| Formula | Symmetry | Functional | Remark | Theoretical E_gap [eV] | experimental value |
|---|---|---|---|---|---|
| scheelite-type CeGeO₄ | - | HSE06 | - | 3.39 | - |
| Cu₂TiTa₃O₁₁ | Cc, no. 9 | r2SCAN+U | - | 0.40 | - |
| OsBeGe | P4/nmm, no. 129 | HSE06 | - | 0.37 | - |
| AlC₂P | I4̄2d, no. 122 | an optimally tuned hybrid | - | 2.43 | - |
| Ti₃Be₇Si₂ | C2, no. 5 | r2SCAN | - | 0.00 | - |
| GeSe | Cmcm, no. 63 | HSE06 | - | 0.00 | GeSe (Pnma): band gap = 1.08 eV (powder, optical reflectance) |
| SiB₂S₃ | Im3̄, no. 204 | HSE06 | - | 0.46 | - |
| KGaTe2 | C2/c | HSE06 | - | 2.11 | - |
| SnGeTe2 | P63mc | HSE06 | - | 0.55 | - |
| Sr₂RuC₁₈H₁₈Cl₆ | P3̄, no. 147 | HSE06 | - | 2.53 | - |
| ZnCoS₂ | Pmc2₁, no. 26 | HSE06 | - | 3.27 | - |
| In₂TiS₅ | C2/m, no. 12 | r2SCAN+rVV10 | - | 1.12 | - |
| antiferroelectric PbZrO₃ | - | r2SCANh | - | 3.93 | - |
| Zn₂Ga₁₀SiAs₂Te₁₃ | P1, no. 1 | r2SCAN | - | 1.07 | - |
| Na₃TlF₆ | P31c, no. 159 | HSE06 | - | 5.48 | - |
| ZrFePo | F4̄3m, no. 216 | DD-r2SCANH with spin-orbit coupling | - | 0.79 | - |
| RuBeSi | Fdd2, no. 43 | HSE06 | - | 1.33 | - |
| BaYAlTiO₆ | Pc, no. 7 | r2SCAN | - | 2.08 | - |
| ZnBeP2ON4 | Cmc21 | r2SCAN | - | 3.29 | - |
| LiAlGe2Si5As2 | C2/m | HSE06 | - | 1.11 | - |
| HfGe₂O₆ | P4₂/mnm, no. 136 | HSE06 | - | 4.46 | - |
| SiAs₂S₄ | C2, no. 5 | DD-r2SCANH with spin-orbit coupling | - | 2.68 | - |
| M'-ErTaO₄ | - | r2SCAN | 4f levels left out | 4.59 | - |
| Zr₃N₄ | Pnma, no. 62 | HSE06 | - | 2.01 | band gap = 1.8 eV (optical absorption) |
| HfSn₂O₄ | P4₂/mbc, no. 135 | HSE06 | - | 2.56 | - |
| MgAl₃NOF₁₂ | Cm, no. 8 | r2SCAN+rVV10 | - | 2.71 | - |
| AgAuO₃ | C2, no. 5 | HSE06 | - | 1.80 | - |
| Th₃PoO₈ | R3̄m, no. 166 | HSE06 | - | 4.87 | - |
| Ba₄SrTiNb₂O₁₂ | R3̄m, no. 166 | HSE06 | - | 3.92 | - |
| ordered Hf₂Te₀.₅S₀.₅ | P3̄m1, no. 164 | r2SCAN | - | 0.00 | - |
| ordered Hg₀.₅Zn₀.₅Se | P3₂21, no. 154 | HSE06+D3 | - | 1.60 | - |
| HfTa₆TeO₂₀ | P4̄m2, no. 115 | HSE06 | - | 1.78 | - |